Simulation summary

Compound  Symmetry  Method  Result  measured
PbSe2  I4/mcm  HSE06  theoretical band gap 0.13 eV  -
EuGe3Pt  #107  r²SCAN  volume 20.1 Å³ per atom  volume 20.05 Å³/atom (293 K, diffraction)